DFT results

We ran DFT-PBEsol on Ti3Nb3Ir2 in Pmm2 and found that its bulk modulus is 213 GPa.
We ran DFT-PBEsol on FeHfH in Pmma, no. 51 and found that its lowest optical phonon frequency at Γ (imaginary shown as negative) is 102.4 1/cm.
We ran DFT-PBEsol on Hf4TiNbN6 in P3m1 and found that its V/N is 10.9 Å3/atom.
We ran DFT (LDA) on Ga₂Co₃Mn in P3̄m1, no. 164 (P = 1.5 GPa) and found that its net spin moment is 0.72 μB per atom.
When Pt₄NbSe₁₀ in C2/m, no. 12 is calculated with PBEsol+DMFT, the maximum dynamically screened moment of a d shell in the paramagnetic state is 0.419 μ_B, the largest instantaneous d-shell moment m_inst is 1.723 μ_B and the mass enhancement m*/m is 1.213.
When NaCl-type cadmium(II) telluride (-1.5% isotropic strain within the (111) plane) is calculated with DFT-HSE06, the calculated band-gap energy is 0.00 eV. Experiment gives unstrained CdTe (F-43m) a band gap of 1.56 eV (0 K).
We ran PBE0 on Ga2SeS in P2/m (+1% uniaxial strain along [010]) and found that its calculated band-gap energy is 2.72 eV.
When H₄CoO₂Br₂ in C2/m, no. 12 is calculated with DFT-HSE06, the net spin moment is 0.33 μB per atom.
When ZnGaNO in Pca21 is calculated with PBE0, the index of refraction at 589 nm is 2.056, the index of refraction at 193 nm is 2.237 and the imaginary refractive index (193 nm) is 0.353.
When AgTi₂ in I4/mmm, no. 139 (uniaxially strained by -0.75% along [100]) is calculated with SevenNet-l3i5 (machine-learned potential), the elastic strain energy is 0.164 meV/atom and the uniaxial stress (tension positive) is -0.415 GPa.
When ordered Cd₀.₅Mg₀.₅S in I4̄2d, no. 122 (at the lattice parameters of PbMgS₂) is calculated with DFT-r2SCAN, the electron effective mass is 0.22 mₑ.
When NbReSTe3 in P3m1 is calculated with HISS, the DOS within ~0.2 eV of E_F is 0.613 states/eV per atom.
When Mo₂TaS₃Se₃ in Cm, no. 8 is calculated with r2SCAN+rVV10, the ρ is 6.399 g/cm3, the ⟨d_NN⟩ is 2.441 Å, the a is 13.73 Å, the lattice parameter b is 3.326 Å, the c is 8.649 Å and the angle between the a and c axes of the conventional cell is 112.0 degrees.
When Ni₉LuLa₂ in R3̄m, no. 166 is calculated with DFT-PBEsol, the DOS within ~0.4 eV of E_F is 0.968 states/eV per atom.
When ordered Hf₀.₁₂₅Ti₀.₈₇₅O₂ in P1, no. 1 (uniaxially strained by -2% along [001]) is calculated with GFN1-xTB (tight binding), the calculated band-gap energy is 2.00 eV.
When cobalt digermanide (CoGe₂) in I4/mcm, no. 140 is calculated with PET-OMat-S (machine-learned potential), the V/N is 14.2 Å3/atom.
We ran DFT-r2SCAN on Pt4Ni5 in I4/mmm (+1.6% biaxial strain in the (001) plane, other dimensions held) and found that its net spin moment is 0.63 μB per atom.
When beta-lead monoxide is calculated with CAM-B3LYP, the calculated E_g (direct) is 6.341 eV. Measurements on PbO (P4/nmm) find a smallest direct gap of 2.84 eV (300 K, optical absorption).
When Al₂FeTi₄O in P3̄m1, no. 164 is calculated with PBEsol+SOC, the DOS within ~0.2 eV of E_F is 0.672 states/eV per atom, the largest atomic spin magnetic moment is 0.212 μ_B and the maximum magnitude of the site-projected orbital moment is 0.002 μ_B.
When SnThSe₃ in P2₁/m, no. 11 is calculated with DFT-r2SCAN, the mean first-shell distance at the Se site is 3.170 Å.
We ran DFT-r2SCAN on FeBa₂F₆ in I4/mmm, no. 139 (ferromagnetic) and found that its formation energy is -3.60 eV per atom.
We ran DFT-HSE06 on ZrKTe₂ in R3m, no. 160 and found that its formation energy is -1.11 eV per atom.
We ran DSH on CaB₂Se₄ in Cccm, no. 66 and found that its calculated band-gap energy is 2.72 eV.
We ran PET-OMAD-S (machine-learned potential) on Pb₂AuSrGe in I4mm, no. 107 and found that its V/N is 27.1 Å3/atom.